Computed values

## TaZr₂N₃ in I4/mmm
PET-OMat-S (machine-learned potential) results
bulk modulus: 263 GPa

## HfZrNO in R3m
MACE-MPA-0 (machine-learned potential) results
bulk modulus: 219 GPa

## Ta₅Nb₅N₁₂ in P321
MACE-MPA-0 (machine-learned potential) results
bulk modulus: 284 GPa

## cadmium sulphide (CdS) in P6₃mc, on the lattice of CdSe
PBE results
bulk modulus: 28 GPa
experimental value: unstrained CdS (P63mc): bulk modulus = 60.7 GPa